{"formula": "PdNi4", "sg": "C2/m", "case": "(100) surface, 3.6 Å film", "xc": "SevenNet-0 (machine-learned potential)", "surface energy [J/m2]": 1.7}
{"formula": "Cl₇FI₃Sb", "sg": "P1", "xc": "PBE+D3(BJ)", "density [g/cm³]": 3.399, "mean distance to the nearest neighbour [Å]": 2.368, "lattice constant a [Å]": 7.014, "lattice constant b [Å]": 7.146, "lattice constant c [Å]": 7.634, "mean distance from Cl to its nearest neighbour [Å]": 2.408}
{"formula": "CdHg₃MgTe₆Zn", "sg": "P1", "xc": "DFT (LDA)", "volume [Å³/atom]": 32}
{"formula": "Pt₃SSe₄Te", "sg": "Cm", "xc": "DFT-PBEsol", "density of states within about 0.2 eV of the Fermi level [states/eV per atom]": 0.262}
{"formula": "Ga₈S₄Se₃Te", "case": "2D sheet", "xc": "DFT-HSE06", "remark": "doubtful", "ionization potential [eV]": 6.4}
{"formula": "AgCu₃O₂", "sg": "R-3m", "case": "Ag_Cu× center, cell size N_atoms = 24", "xc": "DFT-r2SCAN", "calculated widest gap near the Fermi level [eV]": 0.906, "calculated gap between filled and empty levels [eV]": 0.906}
{"formula": "(11-20) AlO₄ScZn surface", "sg": "R3m", "case": "film thickness 8.0 Å", "xc": "DFT-r2SCAN", "electron affinity [eV]": 2.4}
{"formula": "(0001) dhcp Cu surface", "case": "film thickness 10.4 Å", "xc": "DFT-PBEsol", "remark": "doubtful: the k-mesh, or the interpolation on it, may be too coarse", "work function [eV]": 5.0, "measured": "Cu (phase not stated): work function 4.48 eV (mean of literature values, surface cleanliness less certain)"}
{"formula": "ordered NiGe₀.₅Si₀.₅", "sg": "P2₁/m", "xc": "DFT-PBE", "formation energy [eV/atom]": -0.4}
{"formula": "wurtzite AlAs", "sg": "P63mc", "case": "(10-10) surface, 10.4 Å film", "xc": "DFT-PBEsol", "electron affinity [eV]": 3.9, "measured": "AlAs (F-43m): electron affinity 3.5 eV (approximate value)"}
{"formula": "(100) SiTi surface", "sg": "Cmmm", "case": "film thickness 10.9 Å", "xc": "DFT-PBE", "work function [eV]": 3.9}
{"formula": "wurtzite GaP", "sg": "P63mc", "xc": "DFT-PBEsol", "volume [Å³/atom]": 20, "measured": "GaP (F-43m): volume 20.24 Å³/atom (diffraction)"}
{"formula": "(010) CN₂NbZr₂ surface", "sg": "Imm2", "case": "film thickness 9.1 Å", "xc": "SevenNet-l3i5 (machine-learned potential)", "surface energy [J/m2]": 1.4}
{"formula": "(001) tetragonal InLiO₂ surface", "case": "film thickness 9.3 Å", "xc": "SevenNet-l3i5 (machine-learned potential)", "surface energy [J/m2]": 0.7}
{"formula": "rock salt AlN", "case": "Si_Al center, 1-in-27 replacement", "xc": "DFT (LDA)", "calculated widest gap near the Fermi level [eV]": 3.470, "calculated gap between filled and empty levels [eV]": 0.000, "measured": "undoped AlN (2H, P63mc): band gap 6.05 eV (direct)"}
{"formula": "ordered GeSe₀.₇₅S₀.₂₅", "case": "2D sheet", "xc": "DFT-HSE06", "ionization potential [eV]": 4.9}